Computed values

Within PBE, Ga-I (+1% uniaxial strain along [100], other dimensions held) is found to have a density of electronic states g(E) within roughly 0.2 eV on either side of the Fermi level of 0.225 states/eV per atom, a Fermi-surface average of v_F of 7.820 10⁵ m/s and a stress along the uniaxial loading direction (positive for tension) of 0.910 GPa.
LaIn3 (space group Pm-3m) (+4.5% uniaxial strain along [110]) was studied in PBEsol, where its density of electronic states g(E) within roughly 0.2 eV on either side of the Fermi level equals 0.519 states/eV per atom, its ħω_p (directional average) equals 5.591 eV, its (ρλ)_avg over directions equals 13.14 10⁻¹⁶ Ω m² and its stress along the uniaxial loading direction (positive for tension) equals 3.074 GPa.
base-centered orthorhombic (BCO) TiNi was studied in r²SCAN, where its density of electronic states g(E) within roughly 0.2 eV on either side of the Fermi level equals 0.480 states/eV per atom, its Fermi-surface average of v_F equals 2.724 10⁵ m/s, its ħω_p (directional average) equals 2.985 eV and its (ρλ)_avg over directions equals 21.18 10⁻¹⁶ Ω m².
Within LDA, TaAl3 (space group P4/mmm) is found to have a density of electronic states g(E) within roughly 0.2 eV on either side of the Fermi level of 0.414 states/eV per atom and a Fermi-surface average of v_F of 5.897 10⁵ m/s.
fluorite-type LaH2 (space group Fm-3m) (at 2.5 GPa) was studied in LDA, where its density of electronic states g(E) within roughly 0.2 eV on either side of the Fermi level equals 0.306 states/eV per atom, its Fermi-surface average of v_F equals 5.233 10⁵ m/s, its ħω_p (directional average) equals 4.088 eV and its (ρλ)_avg over directions equals 16.10 10⁻¹⁶ Ω m². When LaH2 (Fm-3m) is measured, the plasma energy is 3.88 eV (film, ellipsometry).
Zr2Ga (space group I4/mcm) (on the lattice of Zr2Ni) was studied in r²SCAN, where its density of electronic states g(E) within roughly 0.2 eV on either side of the Fermi level equals 0.749 states/eV per atom, its ħω_p (directional average) equals 4.114 eV, its ab-plane unscreened plasma frequency equals 3.635 eV, its c-axis Drude plasma frequency equals 4.933 eV, its (ρλ)_avg over directions equals 12.89 10⁻¹⁶ Ω m² and its ρ_0λ within the basal plane equals 15.73 10⁻¹⁶ Ω m².
Within vdW-DF-cx, tetragonal C1 Hf1 N2 Zr2 (space group I4/mmm) is found to have a density of electronic states g(E) within roughly 0.2 eV on either side of the Fermi level of 0.256 states/eV per atom.
cubic yttrium nitride (YN) (space group Fm-3m) (on the lattice of ScN) was studied in PBE (remark: doubtful), where its density of electronic states g(E) within roughly 0.2 eV on either side of the Fermi level equals 0.041 states/eV per atom.
NbN (space group Fm-3m) was studied in r²SCAN, where its density of electronic states g(E) within roughly 0.2 eV on either side of the Fermi level equals 0.433 states/eV per atom, its Fermi-surface average of v_F equals 8.991 10⁵ m/s and its ΔE (vs. P63/mmc phase) equals 204.2 meV/atom.
Within rSCAN, rhombohedral Ru-Ir compound RuIr (space group R-3m) is found to have a density of electronic states g(E) within roughly 0.2 eV on either side of the Fermi level of 0.882 states/eV per atom and a Fermi-surface average of v_F of 7.213 10⁵ m/s.
tetragonal Pt-Ag-Cu compound PtAgCu2 (space group I-4m2) was studied in PBEsol, where its density of electronic states g(E) within roughly 0.2 eV on either side of the Fermi level equals 0.352 states/eV per atom, its Fermi-surface average of v_F equals 7.433 10⁵ m/s, its polycrystalline shear modulus in the Voigt-Reuss-Hill approximation equals 37.62 GPa, its polycrystalline Young's modulus (Hill) equals 105.5 GPa, its C11 equals 196.1 GPa and its C12 equals 178.4 GPa.
Within LDA, L21 TiNi2Sn is found to have a density of electronic states g(E) within roughly 0.2 eV on either side of the Fermi level of 0.625 states/eV per atom and a Fermi-surface average of v_F of 3.206 10⁵ m/s.
Within PBE, titanium nitride (TiN) is found to have a density of electronic states g(E) within roughly 0.2 eV on either side of the Fermi level of 0.431 states/eV per atom, a Fermi-surface average of v_F of 6.909 10⁵ m/s, a ħω_p (directional average) of 7.594 eV and a (ρλ)_avg over directions of 6.141 10⁻¹⁶ Ω m². When it is measured, the plasma energy is 7 eV.
rhombohedral C2 Ge1 W1 (space group R3m) was studied in LAK, where its density of electronic states g(E) within roughly 0.2 eV on either side of the Fermi level equals 0.329 states/eV per atom and its Fermi-surface average of v_F equals 4.294 10⁵ m/s.
Within PBEsol, hcp K (space group P63/mmc) is found to have a density of electronic states g(E) within roughly 0.2 eV on either side of the Fermi level of 0.735 states/eV per atom, a Fermi-surface average of v_F of 7.930 10⁵ m/s, a polycrystalline shear modulus in the Voigt-Reuss-Hill approximation of 1.34 GPa, a polycrystalline Young's modulus (Hill) of 3.59 GPa, a total energy with respect to the body-centered cubic phase of 2.11 meV/atom and a VRH Poisson's ratio of 0.339. When K (bcc, Im-3m) is measured, the shear modulus is 1.3 GPa and the Poisson's ratio is 0.35 (298 K, annealed). When K (phase not stated) is measured, the Young's modulus is 3.53 GPa (83 K).
L10 PtZn (space group P4/mmm) was studied in LDA, where its density of electronic states g(E) within roughly 0.2 eV on either side of the Fermi level equals 0.209 states/eV per atom and its Fermi-surface average of v_F equals 11.55 10⁵ m/s.
rhombohedral tungsten molybdenum silicide (WMoSi) (space group R3m) was studied in PBEsol, where its density of electronic states g(E) within roughly 0.2 eV on either side of the Fermi level equals 1.046 states/eV per atom, its Fermi-surface average of v_F equals 3.852 10⁵ m/s, its ħω_p (directional average) equals 5.861 eV, its ab-plane unscreened plasma frequency equals 5.932 eV, its c-axis Drude plasma frequency equals 5.714 eV and its (ρλ)_avg over directions equals 6.399 10⁻¹⁶ Ω m².
Within PBEsol, CsCl-type MgAu is found to have a density of electronic states g(E) within roughly 0.2 eV on either side of the Fermi level of 0.271 states/eV per atom, a Fermi-surface average of v_F of 13.05 10⁵ m/s, a polycrystalline shear modulus in the Voigt-Reuss-Hill approximation of 33.12 GPa, a polycrystalline Young's modulus (Hill) of 88.86 GPa, a C11 of 111.8 GPa and a C12 of 84.09 GPa.
Within LDA (VWN), tetragonal Ti-W-Al compound TiW2Al (space group P4/mmm) is found to have a density of electronic states g(E) within roughly 0.2 eV on either side of the Fermi level of 0.690 states/eV per atom and a Fermi-surface average of v_F of 4.040 10⁵ m/s.
Within AM05, rock-salt NbC (space group Fm-3m) (+1.6% biaxial strain in the (111) plane) is found to have a density of electronic states g(E) within roughly 0.2 eV on either side of the Fermi level of 0.371 states/eV per atom, a Fermi-surface average of v_F of 7.874 10⁵ m/s, a ħω_p (directional average) of 7.395 eV, an ab-plane unscreened plasma frequency of 7.323 eV, a c-axis Drude plasma frequency of 7.537 eV and a (ρλ)_avg over directions of 7.197 10⁻¹⁶ Ω m².
tetragonal osmium oxide (OsO2) (space group P4_2/mnm) was studied in PBEsol, where its density of electronic states g(E) within roughly 0.2 eV on either side of the Fermi level equals 0.463 states/eV per atom, its ħω_p (directional average) equals 3.430 eV, its ab-plane unscreened plasma frequency equals 3.465 eV, its c-axis Drude plasma frequency equals 3.359 eV, its (ρλ)_avg over directions equals 15.48 10⁻¹⁶ Ω m² and its ρ_0λ within the basal plane equals 15.22 10⁻¹⁶ Ω m².
fluorite-type AuAl2 was studied in r²SCAN, where its density of electronic states g(E) within roughly 0.2 eV on either side of the Fermi level equals 0.288 states/eV per atom and its Fermi-surface average of v_F equals 11.36 10⁵ m/s.
Heusler LiPd2Ge was studied in PBE, where its density of electronic states g(E) within roughly 0.2 eV on either side of the Fermi level equals 0.446 states/eV per atom and its Fermi-surface average of v_F equals 7.197 10⁵ m/s.
hexagonal hafnium molybdenum nitride (HfMoN2) (space group P-6m2) was studied in PW91, where its density of electronic states g(E) within roughly 0.2 eV on either side of the Fermi level equals 0.610 states/eV per atom and its Fermi-surface average of v_F equals 2.816 10⁵ m/s.